Relaxed structures from a DFT study of interstitial Au in SiO2 (P3221)

They can include metastable forms and reference structures, such as a clean host or a free molecule. Learned potentials proposed many of the starting structures, and made any amorphous part.

A periodic cell (AuO48Si24, charge -3), relaxed in r2SCAN with forces of up to 0.18 eV/Å left:
73
Lattice="-4.9196 -8.521 0 -9.8392 0 0 0 0 -10.8317" pbc="T T T"
Si -8.537 -6.302 -10.79
Si -3.723 -6.364 -10.687
O -9.473 -2.841 -10.675
O -4.601 -1.852 -10.268
O -7.136 -5.777 -10.181
O -12.035 -5.975 -10.048
Au -9.214 -0.011 -9.921
O -7.091 -2.56 -9.806
O -2.183 -2.708 -9.682
O -9.54 -6.671 -9.59
O -4.586 -5.697 -9.202
Si -8.622 -2.177 -9.173
Si -3.596 -2.224 -9.071
Si -11.022 -6.483 -8.937
Si -6.11 -6.035 -8.94
O -9.095 -3.625 -8.408
O -11.409 -7.904 -8.268
O -6.439 -7.523 -8.346
O -3.344 -0.898 -8.182
O -4.227 -3.298 -8.071
O -10.901 -5.408 -7.719
O -6.432 -4.988 -7.716
O -7.931 -1.62 -7.612
Si -7.403 -8.347 -7.373
Si -9.944 -4.202 -7.215
Si -7.412 -0.183 -7.2
Si -5.176 -4.166 -7.108
O -8.414 -7.27 -6.736
O -13.487 -7.689 -6.637
O -10.88 -3.063 -6.532
O -4.228 -5.131 -6.216
O -1.681 -0.549 -6.156
O -5.89 -3.139 -6.111
O -9.019 -4.799 -6.001
O -6.432 -0.487 -5.911
Si -13.544 -6.497 -5.561
Si -8.503 -6.239 -5.51
Si -1.153 -1.899 -5.436
Si -6.059 -1.863 -5.179
O -12.062 -6.266 -4.981
O -7.085 -6.107 -4.761
O -9.595 -1.601 -4.696
O -9.526 -6.908 -4.474
O -4.622 -1.589 -4.515
O -4.673 -6.923 -4.328
O -2.176 -2.403 -4.29
O -7.149 -2.301 -4.074
Si -10.986 -6.662 -3.848
Si -6.076 -6.611 -3.602
Si -3.58 -2.275 -3.513
Si -8.62 -2.051 -3.477
O -11.341 -8.036 -3.104
O -4.084 -3.723 -3.029
O -6.615 -7.953 -2.878
O -10.877 -5.363 -2.937
O -9.154 -3.416 -2.827
O -5.971 -5.439 -2.515
O -8.543 -0.865 -2.395
O -3.47 -1.261 -2.275
Si -10.12 -4.369 -1.938
Si -12.325 -8.356 -1.824
Si -5.02 -4.319 -1.823
Si -2.464 -0.172 -1.649
O -12.869 -6.93 -1.411
O -11.35 -3.527 -1.309
O -5.963 -3.105 -1.314
O -9.186 -5.269 -0.988
O -8.242 -7.643 -0.809
O -1.466 -0.992 -0.709
O -6.483 -0.62 -0.746
O -4.185 -4.917 -0.632
Si -10.994 -2.476 -0.096
Si -6.084 -2.042 -0.086

A periodic cell (AuO48Si24, charge -2, atomic moments summing to 0.6 μB), relaxed in r2SCAN with forces of up to 0.14 eV/Å left:
73
Lattice="-4.9196 -8.521 0 -9.8392 0 0 0 0 -10.8317" pbc="T T T"
Si -13.464 -6.285 -10.793
Si -8.469 -6.34 -10.763
O -9.615 -2.688 -10.495
Au -14.145 -8.496 -10.262
O -4.626 -1.78 -10.264
O -11.935 -5.995 -10.176
O -7.032 -5.962 -10.143
O -7.106 -2.425 -9.754
O -2.298 -2.84 -9.699
O -9.492 -6.736 -9.585
O -4.474 -5.849 -9.307
Si -8.634 -2.132 -9.169
Si -3.653 -2.237 -9.066
Si -10.981 -6.474 -8.991
Si -5.979 -6.202 -8.931
O -11.468 -7.85 -8.29
O -6.26 -7.689 -8.319
O -8.98 -3.546 -8.317
O -3.288 -0.946 -8.173
O -4.347 -3.307 -8.107
O -10.874 -5.346 -7.83
O -6.309 -5.16 -7.721
O -8.327 -1.285 -7.701
Si -7.336 -8.397 -7.363
Si -12.47 -8.51 -7.204
Si -9.925 -4.186 -7.221
Si -5.273 -4.112 -7.075
O -8.304 -7.234 -6.823
O -13.48 -7.369 -6.638
O -10.903 -3.074 -6.555
O -6.22 -3.065 -6.317
O -1.693 -0.576 -6.093
O -4.29 -4.87 -6.028
O -9.055 -4.836 -6.003
O -6.631 -0.469 -5.942
Si -8.548 -6.293 -5.545
Si -3.738 -6.276 -5.459
Si -1.174 -1.948 -5.417
Si -6.181 -1.854 -5.268
O -12.118 -6.054 -4.817
O -4.654 -1.704 -4.777
O -9.667 -7.06 -4.692
O -7.22 -6.135 -4.651
O -9.603 -1.675 -4.692
O -4.735 -6.837 -4.315
O -2.212 -2.461 -4.288
O -7.137 -2.303 -4.052
Si -10.999 -6.723 -3.86
Si -6.134 -6.605 -3.553
Si -3.673 -2.271 -3.634
Si -8.624 -2.095 -3.47
O -11.464 -8.107 -3.201
O -4.208 -3.669 -3.051
O -6.572 -7.993 -2.848
O -10.584 -5.628 -2.784
O -9.114 -3.476 -2.823
O -3.621 -1.165 -2.464
O -6.03 -5.443 -2.448
O -8.599 -0.918 -2.375
Si -12.39 -8.371 -1.863
Si -9.993 -4.455 -1.892
Si -5.08 -4.288 -1.817
Si -2.571 -0.194 -1.723
O -12.896 -6.895 -1.511
O -11.266 -3.648 -1.299
O -6.032 -3.117 -1.233
O -8.316 -7.61 -0.916
O -9.018 -5.109 -0.794
O -6.476 -0.575 -0.798
O -4.141 -4.853 -0.673
O -1.699 -1.107 -0.734
Si -11.136 -2.553 -0.107
Si -6.101 -1.973 -0.084

A periodic cell (AuO48Si24, charge -2, atomic moments summing to 0.6 μB), relaxed in r2SCAN:
73
Lattice="-4.9196 -8.521 0 -9.8392 0 0 0 0 -10.8317" pbc="T T T"
Si -8.538 -6.303 -10.817
Si -13.474 -6.312 -10.71
O -9.494 -2.704 -10.54
O -4.57 -1.834 -10.273
O -7.124 -5.806 -10.219
O -11.978 -5.979 -10.06
Au -9.155 -0.007 -9.906
O -7.04 -2.552 -9.791
O -9.505 -6.698 -9.594
O -2.175 -2.687 -9.641
O -4.604 -5.83 -9.337
Si -8.54 -2.224 -9.148
Si -6.129 -6.084 -8.967
Si -3.603 -2.223 -9.049
Si -10.971 -6.487 -8.93
O -6.481 -7.56 -8.372
O -8.989 -3.645 -8.363
O -11.384 -7.893 -8.251
O -4.233 -3.364 -8.122
O -3.391 -0.922 -8.116
O -6.374 -5.027 -7.755
O -10.861 -5.384 -7.746
O -8.025 -1.53 -7.641
Si -7.43 -8.352 -7.347
Si -9.904 -4.2 -7.198
Si -7.448 -0.114 -7.198
Si -5.197 -4.139 -7.095
O -13.505 -7.587 -6.677
O -8.42 -7.263 -6.699
O -10.848 -3.039 -6.572
O -4.257 -5.056 -6.151
O -5.98 -3.075 -6.204
O -1.661 -0.535 -6.154
O -9.025 -4.803 -5.959
O -6.524 -0.469 -5.89
Si -13.546 -6.439 -5.547
Si -8.509 -6.243 -5.46
Si -1.141 -1.897 -5.452
Si -6.095 -1.848 -5.191
O -12.049 -6.224 -4.995
O -7.082 -6.106 -4.726
O -9.578 -1.609 -4.711
O -4.628 -1.6 -4.58
O -9.535 -6.897 -4.413
O -4.65 -6.915 -4.316
O -2.175 -2.418 -4.324
O -7.138 -2.327 -4.058
Si -11.021 -6.672 -3.836
Si -6.057 -6.624 -3.587
Si -3.587 -2.277 -3.563
Si -8.628 -2.1 -3.492
O -11.436 -8.05 -3.127
O -4.102 -3.721 -3.073
O -6.584 -7.982 -2.885
O -9.183 -3.482 -2.888
O -10.955 -5.426 -2.838
O -5.934 -5.478 -2.47
O -8.571 -0.956 -2.358
O -3.477 -1.271 -2.314
Si -10.138 -4.387 -1.946
Si -12.365 -8.423 -1.829
Si -4.983 -4.326 -1.837
Si -2.492 -0.17 -1.681
O -12.966 -7.021 -1.375
O -11.294 -3.483 -1.272
O -5.937 -3.142 -1.284
O -8.292 -7.61 -0.898
O -9.187 -5.191 -0.932
O -6.464 -0.636 -0.77
O -4.072 -4.895 -0.676
O -1.52 -0.95 -0.669
Si -11.019 -2.426 -0.066
Si -6.041 -2.043 -0.096

A periodic cell (AuO48Si24, charge -3), relaxed in r2SCAN with forces of up to 0.27 eV/Å left:
73
Lattice="-4.9196 -8.521 0 -9.8392 0 0 0 0 -10.8317" pbc="T T T"
O -4.265 -2.617 -10.767
Si -10.973 -2.086 -10.787
Si -5.811 -2.061 -10.807
O -12.147 -5.948 -10.175
O -7.085 -5.949 -10.201
O -9.468 -1.844 -10.242
O -9.717 -5.775 -9.944
O -4.751 -6.936 -9.757
O -6.978 -2.425 -9.686
O -2.091 -2.427 -9.568
Si -6.147 -6.582 -9.053
Si -8.434 -2.215 -9.055
Si -3.715 -2.201 -9.122
Au -5.048 -0.161 -9.129
Si -11.027 -6.508 -9.008
O -4.148 -3.708 -8.477
O -6.762 -7.935 -8.418
O -8.852 -3.565 -8.29
O -12.332 -7.131 -7.986
O -5.985 -5.498 -7.866
O -10.893 -5.233 -7.875
O -8.516 -1.04 -7.944
O -3.201 -1.589 -7.5
Si -5.003 -4.336 -7.3
Si -9.883 -4.215 -7.227
Si -2.623 -0.141 -7.184
Si -12.664 -8.398 -7.132
O -5.928 -3.203 -6.592
O -8.553 -7.556 -6.54
O -10.644 -3.021 -6.438
O -6.568 -0.628 -6.261
O -8.958 -4.964 -6.109
O -4.117 -5.033 -6.128
O -13.667 -7.76 -6.021
O -1.566 -0.449 -5.98
Si -8.526 -6.364 -5.466
Si -6.106 -1.996 -5.548
Si -1.133 -1.871 -5.373
Si -3.659 -6.334 -5.303
O -7.031 -6.21 -4.88
O -11.97 -6.062 -4.824
O -4.744 -1.722 -4.73
O -9.633 -1.461 -4.576
O -7.222 -2.491 -4.481
O -2.246 -2.443 -4.327
O -9.511 -6.76 -4.235
O -4.559 -6.513 -3.973
Si -8.571 -2.222 -3.654
Si -10.994 -6.554 -3.637
Si -6.112 -6.408 -3.571
Si -3.673 -2.18 -3.611
O -9.301 -3.597 -3.253
O -11.552 -7.942 -3.047
O -4.164 -3.512 -2.861
O -6.56 -7.72 -2.76
O -6.244 -5.105 -2.673
O -3.531 -0.971 -2.556
O -10.944 -5.456 -2.454
O -8.293 -1.321 -2.358
Si -9.954 -4.277 -1.938
Si -5.206 -4.203 -1.797
Si -7.368 -0.128 -1.779
Si -7.53 -8.478 -1.711
O -8.67 -4.858 -1.184
O -6.25 -3.178 -1.155
O -10.855 -3.236 -1.107
O -13.266 -7.623 -1.042
O -8.496 -7.435 -0.959
O -4.366 -5.223 -0.881
O -6.232 -0.707 -0.823
O -1.639 -0.731 -0.695
Si -8.532 -6.043 -0.089
Si -13.51 -6.389 -0.009

A periodic cell (AuO48Si24, charge -1), relaxed in r2SCAN with forces of up to 0.13 eV/Å left:
73
Lattice="-4.9196 -8.521 0 -9.8392 0 0 0 0 -10.8317" pbc="T T T"
Si -3.673 -6.162 -10.828
O -9.328 -2.6 -10.568
O -4.545 -1.746 -10.276
O -7.337 -5.632 -10.187
O -12.126 -6.058 -10.033
O -4.884 -6.381 -9.763
O -9.639 -6.779 -9.685
O -6.969 -2.565 -9.693
O -2.069 -2.514 -9.739
Au -9.452 -0.233 -9.154
Si -3.522 -2.215 -9.119
Si -6.314 -6.102 -9.048
Si -8.482 -2.31 -9.044
Si -11.053 -6.578 -8.933
O -6.797 -7.5 -8.396
O -9.051 -3.744 -8.406
O -4.051 -3.558 -8.397
O -11.474 -7.987 -8.292
O -3.45 -1.047 -8
O -6.158 -5.022 -7.875
O -10.939 -5.448 -7.787
O -7.855 -1.778 -7.487
Si -7.538 -8.405 -7.277
Si -9.969 -4.277 -7.221
Si -4.967 -4.152 -7.209
Si -7.458 -0.248 -7.172
O -13.489 -7.719 -6.571
O -10.885 -3.093 -6.599
O -8.537 -7.423 -6.488
O -4.069 -5.122 -6.298
O -5.572 -3.002 -6.296
O -1.581 -0.535 -6.218
O -9.082 -4.895 -6.003
O -6.439 -0.467 -5.897
Si -13.465 -6.473 -5.557
Si -1.109 -1.912 -5.506
Si -8.556 -6.27 -5.358
Si -5.964 -1.85 -5.249
O -11.965 -6.271 -5.015
O -7.072 -6.05 -4.758
O -9.526 -1.672 -4.789
O -4.619 -1.452 -4.457
O -2.161 -2.363 -4.366
O -4.598 -6.768 -4.296
O -9.517 -6.762 -4.157
O -7.071 -2.453 -4.224
Si -11.06 -6.571 -3.726
Si -6.033 -6.522 -3.613
Si -8.548 -2.212 -3.618
Si -3.524 -2.176 -3.538
O -4.091 -3.62 -3.09
O -9.115 -3.598 -3.016
O -11.558 -7.86 -2.907
O -6.534 -7.889 -2.926
O -11.179 -5.27 -2.794
O -5.928 -5.385 -2.47
O -8.503 -1.098 -2.443
O -3.324 -1.238 -2.249
Si -10.18 -4.287 -2.006
Si -4.995 -4.202 -1.886
Si -12.495 -8.495 -1.754
Si -2.384 -0.064 -1.684
O -11.17 -3.206 -1.351
O -5.93 -3.057 -1.255
O -13.435 -7.342 -1.103
O -9.368 -5.179 -0.951
O -8.234 -7.519 -0.933
O -4.004 -4.779 -0.747
O -1.315 -0.709 -0.665
O -6.606 -0.606 -0.633
Si -10.837 -2.213 -0.097
Si -8.663 -6.264 -0.028
Si -6.04 -1.998 -0.024

A periodic cell (AuO48Si24, atomic moments summing to 0.7 μB), relaxed in r2SCAN with forces of up to 0.18 eV/Å left:
73
Lattice="-4.9196 -8.521 0 -9.8392 0 0 0 0 -10.8317" pbc="T T T"
Si -8.488 -6.305 -10.794
Au -14.349 -8.354 -10.591
O -11.892 -5.952 -10.201
O -7.031 -5.995 -10.173
O -4.693 -1.739 -10.201
O -9.735 -2.112 -10.129
O -7.163 -2.482 -9.789
O -2.355 -2.793 -9.67
O -9.485 -6.781 -9.616
O -4.487 -6.097 -9.407
Si -10.965 -6.52 -9.016
Si -6.024 -6.325 -8.95
Si -8.56 -2.378 -9.016
Si -3.731 -2.255 -9.014
O -11.557 -7.902 -8.415
O -6.357 -7.827 -8.411
O -8.93 -3.754 -8.287
O -4.38 -3.459 -8.196
O -3.419 -1.021 -8.031
O -8.518 -1.169 -7.937
O -10.88 -5.443 -7.807
O -6.233 -5.305 -7.716
Si -12.523 -8.518 -7.276
Si -7.389 -8.457 -7.326
Si -9.949 -4.304 -7.155
Si -5.245 -4.208 -7.069
O -8.298 -7.266 -6.745
O -13.475 -7.376 -6.649
O -10.871 -3.102 -6.602
O -6.223 -3.146 -6.368
O -6.689 -0.595 -6.086
O -1.646 -0.604 -6.108
O -4.232 -4.891 -6.008
O -9.062 -4.882 -5.937
Si -8.47 -6.305 -5.464
Si -3.66 -6.293 -5.442
Si -1.148 -1.984 -5.44
Si -6.163 -1.917 -5.332
O -12.008 -6.085 -4.855
O -4.641 -1.708 -4.846
O -7.082 -6.093 -4.682
O -9.558 -1.729 -4.744
O -9.529 -6.999 -4.474
O -4.618 -6.843 -4.26
O -2.191 -2.488 -4.315
O -7.091 -2.309 -4.077
Si -10.939 -6.657 -3.781
Si -3.658 -2.257 -3.688
Si -6.044 -6.597 -3.55
Si -8.588 -2.134 -3.517
O -11.435 -8.055 -3.156
O -4.202 -3.643 -3.077
O -6.531 -7.985 -2.868
O -9.058 -3.522 -2.86
O -10.715 -5.547 -2.637
O -3.602 -1.154 -2.509
O -5.958 -5.463 -2.404
O -8.586 -0.953 -2.404
Si -12.397 -8.392 -1.898
Si -9.964 -4.381 -1.847
Si -5.063 -4.241 -1.841
Si -2.623 -0.108 -1.783
O -13.003 -6.941 -1.48
O -11.079 -3.418 -1.179
O -6.024 -3.083 -1.241
O -8.399 -7.472 -1.075
O -9.027 -4.962 -0.669
O -4.09 -4.746 -0.666
O -6.589 -0.557 -0.722
O -1.801 -0.923 -0.637
Si -6.119 -1.964 -0.083
Si -13.381 -6.141 -0.011
Si -1.353 -2.345 0

A periodic cell (AuO48Si24, atomic moments summing to 0.7 μB), relaxed in r2SCAN with forces of up to 0.12 eV/Å left:
73
Lattice="-4.9196 -8.521 0 -9.8392 0 0 0 0 -10.8317" pbc="T T T"
Si -8.503 -6.253 -10.754
Si -13.302 -6.103 -10.796
Si -6.066 -2.097 -10.816
O -9.688 -1.824 -10.276
O -7.034 -6.001 -10.121
O -11.903 -5.726 -10.07
O -4.641 -1.987 -10.09
O -7.192 -2.497 -9.735
O -9.514 -6.685 -9.572
O -2.181 -2.737 -9.574
O -4.424 -6.526 -9.522
Si -8.646 -2.238 -9.1
Si -5.974 -6.52 -9.004
Si -10.976 -6.413 -8.942
Si -3.614 -2.389 -8.92
O -6.437 -7.978 -8.467
O -11.603 -7.813 -8.434
O -9.153 -3.594 -8.398
O -4.125 -3.699 -8.152
O -8.566 -1.068 -7.989
O -3.467 -1.147 -7.9
O -6.029 -5.483 -7.765
O -10.891 -5.415 -7.675
Si -12.529 -8.49 -7.296
Si -7.432 -8.518 -7.3
Si -5.14 -4.337 -7.073
Si -9.963 -4.209 -7.146
O -8.339 -7.296 -6.764
O -13.453 -7.394 -6.558
O -6.154 -3.203 -6.54
O -10.874 -3.085 -6.442
O -6.656 -0.651 -6.184
O -8.916 -4.794 -6.065
O -1.641 -0.571 -6.065
O -4.257 -4.948 -5.865
Si -8.43 -6.24 -5.545
Si -6.139 -1.996 -5.47
Si -13.502 -6.348 -5.326
Si -1.15 -1.919 -5.33
O -4.63 -1.791 -4.945
O -6.994 -6.049 -4.847
O -12.024 -6.11 -4.731
O -9.559 -1.639 -4.637
O -9.483 -6.818 -4.47
O -4.625 -6.933 -4.152
O -7.076 -2.38 -4.215
O -2.197 -2.384 -4.191
Si -10.876 -6.598 -3.708
Si -3.722 -2.226 -3.682
Si -6.117 -6.61 -3.611
Si -8.507 -2.14 -3.518
O -6.864 -7.959 -3.072
O -4.222 -3.626 -3.052
O -11.284 -8.01 -3.045
O -9.004 -3.524 -2.871
O -10.708 -5.495 -2.55
O -3.847 -1.081 -2.55
O -6.039 -5.439 -2.488
O -8.354 -1.016 -2.355
Si -5.095 -4.282 -1.863
Si -12.169 -8.492 -1.791
Si -9.913 -4.321 -1.806
Si -2.823 -0.062 -1.828
O -11.013 -3.346 -1.151
O -6.054 -3.188 -1.172
O -8.534 -7.407 -1.062
O -12.807 -7.172 -1.11
Au -5.322 -7.809 -0.857
O -4.078 -4.817 -0.72
O -2.107 -1.013 -0.7
O -8.973 -4.88 -0.621
O -6.381 -0.659 -0.632
Si -1.314 -2.239 -0.002

A periodic cell (AuO108Si54, charge -3), relaxed in r2SCAN:
163
Lattice="7.3794 -4.2605 -10.8317 0 8.521 -10.8317 7.3794 4.2605 10.8317" pbc="T T T"
O 5.826 5.169 -18.957
O 8.753 5.241 -17.356
O 5.678 3.642 -16.827
Si 6.216 2.254 -16.213
O 7.65 2.485 -15.522
O 7.652 5.985 -15.094
Si 11.106 6.248 -14.473
Si 8.696 1.959 -14.413
Si 6.206 6.232 -14.436
O 8.208 0.57 -13.77
O 5.677 4.85 -13.797
O 10.598 4.874 -13.797
O 11.145 7.41 -13.35
O 6.311 7.331 -13.253
O 8.777 3.08 -13.243
Si 7.253 -0.052 -12.601
Si 9.692 4.248 -12.62
Si 4.733 4.282 -12.609
O 6.296 1.163 -12.071
O 3.827 5.445 -11.994
O 8.75 5.396 -11.987
O 13.218 7.597 -11.744
O 3.279 7.966 -11.55
O 5.681 3.647 -11.464
O 8.233 7.921 -11.525
O 8.077 -0.651 -11.394
O 10.61 3.649 -11.434
Si 6.225 2.244 -10.88
Si 8.715 6.537 -10.842
Si 3.699 6.588 -10.829
Si 8.525 -2.144 -10.704
O 7.683 2.503 -10.246
O 10.173 6.741 -10.193
O 5.211 6.817 -10.235
Au 0.455 8.518 -9.925
O 12.681 6.002 -9.753
O 5.225 1.73 -9.716
O 10.13 1.74 -9.679
O 2.746 6.095 -9.659
O 7.672 6.09 -9.694
O 7.836 -1.55 -9.066
Si 6.196 6.317 -9.071
Si 11.276 6.321 -9.078
Si 1.151 6.402 -9.145
Si 3.788 1.99 -9.034
Si 8.679 2.078 -9.047
Si 6.314 -1.966 -8.837
O 5.686 4.925 -8.435
O 10.814 4.972 -8.323
O 3.283 9.081 -8.298
O 8.233 9.127 -8.324
O 8.108 0.874 -8.194
O 8.806 3.336 -8.039
O 11.369 7.519 -8.003
O 6.297 7.412 -7.881
O 3.924 3.075 -7.847
O 5.919 -0.825 -7.709
O 1.671 7.007 -7.531
Si 9.769 4.353 -7.272
Si 7.154 0.069 -7.175
Si 4.787 4.298 -7.248
Si 2.373 8.374 -7.15
Si 7.224 8.537 -7.201
Si 12.217 8.617 -7.178
O 8.853 5.529 -6.669
O 11.185 1.152 -6.615
O 3.802 5.379 -6.596
O 6.309 9.713 -6.598
O 13.651 5.394 -6.532
O 11.148 9.628 -6.5
O 6.347 1.225 -6.383
O 8.102 -0.723 -6.122
O 10.569 3.638 -6.065
O 0.819 3.693 -6.072
O 5.791 3.764 -6.089
O 3.208 -0.621 -6.043
O 8.082 7.911 -5.978
O 3.424 7.98 -5.94
Si 8.648 -2.085 -5.466
Si 3.722 -1.995 -5.374
Si 1.31 2.304 -5.431
Si 11.123 2.256 -5.442
Si 3.777 6.498 -5.429
Si 8.695 6.529 -5.419
Si 6.275 2.421 -5.343
O 10.096 -1.79 -4.805
O 2.755 2.514 -4.75
O 12.567 2.518 -4.79
O 5.277 6.553 -4.839
O 5.186 -1.766 -4.738
O 7.738 2.677 -4.703
O 10.13 6.801 -4.738
O 10.131 1.723 -4.279
O 7.736 5.842 -4.321
O 2.768 6.018 -4.254
O 5.193 10.282 -4.273
O 5.271 1.995 -4.171
O 12.57 6.015 -4.226
O 10.094 10.298 -4.211
Si 6.277 6.099 -3.673
Si 3.769 2.031 -3.582
Si 8.696 1.996 -3.601
Si 13.59 2.011 -3.635
Si 11.124 6.272 -3.575
Si 8.645 10.601 -3.553
O 3.423 0.546 -3.077
O 8.082 0.615 -3.04
O 13.046 0.626 -3.021
O 10.565 4.891 -2.954
O 5.771 4.754 -2.945
O 8.091 9.242 -2.897
O 6.359 7.274 -2.612
O 13.652 3.133 -2.487
O 8.757 11.796 -2.495
O 8.845 3 -2.353
O 3.792 3.139 -2.404
O 11.182 7.377 -2.402
Si 2.37 0.147 -1.868
Si 12.218 -0.103 -1.84
Si 7.222 -0.012 -1.816
Si 4.782 4.227 -1.772
Si 7.16 8.444 -1.834
Si 9.771 4.165 -1.746
O 1.661 1.512 -1.491
O 5.92 9.326 -1.293
O 3.923 5.45 -1.166
O 6.296 1.113 -1.137
O 11.374 0.98 -0.993
O 8.813 5.178 -0.965
O 8.132 7.648 -0.824
O 10.823 3.534 -0.711
O 5.696 3.604 -0.593
Si 6.315 10.48 -0.18
Si 8.686 6.44 0.035
Si 3.783 6.529 0.025
Si 6.196 2.212 0.051
Si 11.281 2.196 0.064
O 7.837 10.065 0.052
O 2.741 2.422 0.639
O 7.675 2.434 0.672
O 12.683 2.529 0.737
O 5.219 6.789 0.708
O 10.136 6.775 0.669
O 5.209 1.719 1.217
O 10.173 1.792 1.18
O 7.682 6.025 1.23
Si 3.696 1.939 1.811
Si 8.713 1.992 1.825
Si 6.225 6.278 1.868
O 10.619 4.87 2.428
O 8.081 9.171 2.38
O 5.69 4.872 2.454
O 3.818 3.086 2.974
O 8.744 3.135 2.969
O 6.291 7.362 3.056
Si 4.732 4.241 3.593
Si 9.692 4.274 3.609
Si 7.252 8.575 3.585
O 8.782 5.446 4.23
O 5.668 3.669 4.785
Si 6.206 2.288 5.419
O 7.654 2.535 6.072
O 7.642 6.03 6.504

A periodic cell (AuO108Si54, charge -2, atomic moments summing to 0.6 μB), relaxed in r2SCAN:
163
Lattice="7.3794 -4.2605 -10.8317 0 8.521 -10.8317 7.3794 4.2605 10.8317" pbc="T T T"
O 5.821 5.119 -19.025
O 8.717 5.343 -17.426
O 5.651 3.655 -16.847
Si 6.187 2.267 -16.233
O 7.616 2.52 -15.541
O 7.647 5.98 -15.103
Si 6.195 6.221 -14.453
Si 11.079 6.238 -14.486
Si 8.652 1.957 -14.441
O 8.132 0.568 -13.825
O 5.668 4.836 -13.82
O 10.57 4.862 -13.817
O 11.116 7.393 -13.356
O 8.761 3.051 -13.252
O 6.289 7.323 -13.273
Si 7.241 -0.066 -12.62
Si 4.744 4.248 -12.627
Si 9.677 4.22 -12.635
O 6.286 1.114 -12.027
O 3.836 5.405 -11.994
O 8.732 5.354 -11.984
O 13.146 7.559 -11.7
O 3.323 7.939 -11.578
O 8.158 -0.651 -11.468
O 5.703 3.619 -11.489
O 10.621 3.617 -11.47
O 8.216 7.884 -11.537
Si 6.235 2.23 -10.865
Si 8.704 6.506 -10.85
Si 3.746 6.566 -10.854
Si 8.623 -2.101 -10.754
O 7.698 2.485 -10.237
O 10.169 6.71 -10.213
O 5.243 6.794 -10.245
Au 0.538 8.51 -10.036
O 10.145 1.734 -9.675
O 5.242 1.754 -9.678
O 12.652 5.935 -9.74
O 2.781 6.093 -9.675
O 7.69 6.066 -9.675
O 7.783 -1.667 -9.254
Si 6.213 6.298 -9.065
Si 11.238 6.272 -9.076
Si 1.224 6.367 -9.14
Si 3.795 2.002 -9.015
Si 8.688 2.034 -9.042
Si 6.27 -1.99 -8.871
O 5.692 4.908 -8.432
O 8.124 0.771 -8.253
O 10.776 4.91 -8.348
O 3.296 9.11 -8.302
O 8.207 9.127 -8.321
O 8.791 3.246 -7.976
O 11.353 7.479 -8.011
O 6.284 7.399 -7.88
O 3.892 3.104 -7.838
O 5.982 -0.867 -7.72
O 1.575 7.117 -7.608
Si 9.751 4.311 -7.265
Si 7.141 0.107 -7.163
Si 4.766 4.323 -7.243
Si 2.332 8.452 -7.175
Si 7.204 8.531 -7.199
Si 12.194 8.606 -7.215
O 8.853 5.524 -6.713
O 11.176 1.157 -6.592
O 13.654 5.419 -6.564
O 3.8 5.454 -6.641
O 6.278 9.699 -6.593
O 11.145 9.653 -6.564
O 6.296 1.304 -6.5
O 8.062 -0.65 -6.064
O 3.209 -0.614 -6.05
O 10.563 3.642 -6.037
O 0.783 3.678 -6.047
O 5.729 3.8 -6.045
O 8.064 7.895 -5.98
O 3.314 7.998 -5.938
Si 8.624 -2.039 -5.465
Si 3.719 -2 -5.405
Si 1.294 2.288 -5.423
Si 11.116 2.258 -5.412
Si 6.245 2.431 -5.369
Si 3.73 6.527 -5.433
Si 8.66 6.496 -5.446
O 5.184 -1.785 -4.769
O 10.084 -1.784 -4.823
O 2.749 2.503 -4.761
O 12.568 2.493 -4.766
O 7.725 2.627 -4.755
O 5.206 6.637 -4.794
O 10.066 6.764 -4.712
O 7.656 5.764 -4.417
O 2.713 5.989 -4.295
O 12.536 6.005 -4.263
O 5.171 10.271 -4.273
O 10.09 10.277 -4.251
O 10.124 1.732 -4.246
O 5.261 1.933 -4.206
Si 6.238 6.061 -3.709
Si 3.766 1.999 -3.607
Si 8.667 1.996 -3.608
Si 13.589 1.975 -3.616
Si 11.1 6.243 -3.585
Si 8.649 10.569 -3.577
O 3.392 0.516 -3.106
O 8.072 0.615 -3.03
O 13.062 0.581 -2.997
O 5.7 4.719 -3.004
O 10.585 4.851 -2.95
O 8.119 9.196 -2.926
O 6.442 7.167 -2.584
O 8.764 11.74 -2.485
O 8.764 3.039 -2.385
O 3.786 3.074 -2.399
O 13.646 3.081 -2.449
O 11.181 7.351 -2.413
Si 2.382 0.095 -1.881
Si 7.204 8.382 -1.871
Si 12.184 -0.127 -1.839
Si 7.209 -0.033 -1.821
Si 4.764 4.189 -1.79
Si 9.728 4.169 -1.761
O 1.666 1.461 -1.474
O 5.984 9.287 -1.319
O 3.904 5.404 -1.17
O 6.281 1.081 -1.123
O 11.342 0.975 -1.019
O 8.802 5.24 -1.016
O 8.18 7.733 -0.77
O 10.73 3.514 -0.69
O 5.714 3.589 -0.626
Si 6.241 10.427 -0.182
Si 6.219 2.207 0.037
Si 3.785 6.503 0.007
Si 8.705 6.464 0.032
Si 11.234 2.175 0.051
O 7.761 10.146 0.209
O 2.791 2.446 0.636
O 7.702 2.426 0.645
O 12.653 2.509 0.703
O 5.228 6.762 0.672
O 10.158 6.768 0.666
O 5.246 1.742 1.229
O 10.174 1.742 1.198
O 7.693 6.032 1.215
Si 3.742 1.966 1.821
Si 8.709 1.979 1.826
Si 6.232 6.286 1.848
O 10.63 4.882 2.442
O 8.165 9.185 2.442
O 5.701 4.898 2.477
O 3.825 3.116 2.972
O 8.748 3.137 2.951
O 6.298 7.403 3.004
Si 4.74 4.265 3.61
Si 9.685 4.278 3.605
Si 7.258 8.58 3.593
O 8.762 5.442 4.226
O 5.665 3.667 4.797
Si 6.189 2.277 5.422
O 7.638 2.513 6.076
O 7.646 6.004 6.527
